LDA predicts that the (001) surface of CoB [Pnma] (7.8 Å film) (remark: doubtful: it includes the strain energy of another functional's geometry) has a surface energy of 3.77 J/m2.
PBE gives monoclinic W2MoSi6 (100) [C2/m, No. 12] (thickness t = 11.8 Å) a density of states within about 0.2 eV of the Fermi level of 0.475 states/eV per atom.
PBEsol gives a Nb-on-Zr substitution (Nb_Zr) in tetragonal Zr2Ir [I4/mcm, No. 140] (1/16 substitution) a lattice constant a of 6.450 Å, a lattice constant c of 5.604 Å, a mean distance from the doped site to its 15 nearest neighbours of 3.191 Å and a change in volume per atom of -1.068 %.
HSE06@PBE gives the (001) face of villiaumite (sodium fluoride) (thickness t = 4.5 Å) an electron affinity of 0.93 eV.
MS2 gives a sheet of TaMoS2Se2 [Cm] (1 layer) (remark: doubtful) a work function of 5.82 eV.
CHGNet 0.3.0 (machine-learned potential) gives cubic germanium(IV) selenide (110) [Pa-3, No. 205] (thickness t = 7.2 Å) a surface energy of 0.07 J/m2.
PBEsol gives orthorhombic PdNiGeSi [Pmn2_1, No. 31] a lattice constant a of 3.446 Å, a lattice constant b of 5.456 Å, a lattice constant c of 5.914 Å, a density of 7.939 g/cm³, a mean distance to the nearest neighbour of 2.363 Å and a shortest distance between two atoms of 2.325 Å.
PBEsol predicts that monoclinic Y2HfSiO7 [Cm, No. 8] has a lattice constant a of 6.781 Å, a lattice constant b of 9.188 Å and a lattice constant c of 5.177 Å.
PBE predicts that tetragonal SrPd2Ge2 (100) [I4/mmm, No. 139] (thickness t = 8.7 Å) (remark: doubtful: it includes the strain energy of another functional's geometry) has a surface energy of 0.86 J/m2.
r2SCAN predicts that monoclinic GaAlAsP [Cm, No. 8] has a mean distance from As to its 4 nearest neighbours of 2.446 Å and a mean distance from P to its 4 nearest neighbours of 2.377 Å.
HSE06@PBE gives Cs2GeCl6 [Fm-3m] a calculated band gap of 3.32 eV.
LDA predicts that the (110) surface of L10 NiMn [P4/mmm] (10.2 Å film) has a density of states within about 0.2 eV of the Fermi level of 0.658 states/eV per atom, a spin polarisation near the Fermi level of -37.92 % and a largest spin moment on one atom of 4.048 μB.
PBE predicts that CuInSTe [I212121] has a lattice constant a of 5.917 Å, a lattice constant b of 5.954 Å and a lattice constant c of 11.95 Å.
PW91+SOC gives monoclinic BaCaCd4Sb4 [P2/m, No. 10] a density of states within about 0.4 eV of the Fermi level of 0.062 states/eV per atom.
LDA predicts that a sheet of As4S3Se3 [Cm] (1 layer) has a hole mass (harmonic mean over directions) of 0.402 m_e.
SevenNet-0 (machine-learned potential) gives pyrite-type PtBi2 [Pa-3] an energy of formation of -0.24 eV/atom.
rev-vdW-DF2 gives an ultrathin sheet of orthorhombic zirconium pentatelluride [Cmcm, No. 63] (thickness of 2 layers) (remark: doubtful) a cleavage energy of 0.27 J/m2.
PBE+D3 predicts that an ultrathin sheet of Janus SnSSe (1L) (remark: doubtful) has an ionization energy of 6.25 eV.
PBEsol gives monoclinic Cu2InAlO4 [C2/m, No. 12] a calculated band gap of 0.95 eV.
PBEsol gives rhombohedral InAl3O6 [R3, No. 146] a mean electron mass of 0.36 m_e.
LDA gives BiTeI [P3m1] a mean electron mass of 0.39 m_e.
PBE predicts that alpha-elemental bismuth (0001) (thickness t = 15.5 Å) (remark: doubtful) has a density of states within about 0.2 eV of the Fermi level of 0.117 states/eV per atom.
r2SCAN predicts that L12 TiPt3 (111) [Pm-3m, No. 221] (thickness t = 11.3 Å) has a work function of 5.27 eV. Measurements on it find a work function of 5.02 eV (single crystal, (111) face, ultraviolet photoelectron spectroscopy).
PBE predicts that rutile iridium(IV) oxide (001) (thickness t = 7.9 Å) has a work function of 4.95 eV.
r2SCAN gives rhombohedral LaYLuScO6 [R3, No. 146] a hole mass (harmonic mean over directions) of 1.379 m_e and an energy of mixing from Y2LuScO6 and La2LuScO6 in the R3 structure of -7.978 meV/atom.
LAK gives an ultrathin sheet of GeBiSbTe2Se2 an ionization energy of 5.72 eV.
PBE gives the (11-20) surface of AlB2-type TiB2 [P6/mmm] (10.6 Å film) a density of states within about 0.2 eV of the Fermi level of 0.453 states/eV per atom.
PET-MAD-S 1.6+D3(BJ) (machine-learned potential) gives cubic Ba6N2BiAs [Fm-3m, No. 225] a volume of 31.8 Å³/atom.
PW91 gives monoclinic Ba2SO5 [C2/m, No. 12] a volume of 18.3 Å³/atom.
PBE+D3(BJ) predicts that a neutral Ta monovacancy (V_Ta) (next to 4 S and 3 Se) in monoclinic PdTa2S3Se3 [Cm, No. 8] (supercell of 27 atoms) has a density of states within about 0.4 eV of the Fermi level of 0.242 states/eV per atom.
PBEsol predicts that hexagonal ZrZn3 [P6_3/mmc, No. 194] has an energy of formation of -0.30 eV/atom.
PBE+D3(BJ) predicts that an ultrathin sheet of monoclinic NaLiNb2Br12 [Pc, No. 7] (1L) has an energy of formation of -1.21 eV/atom.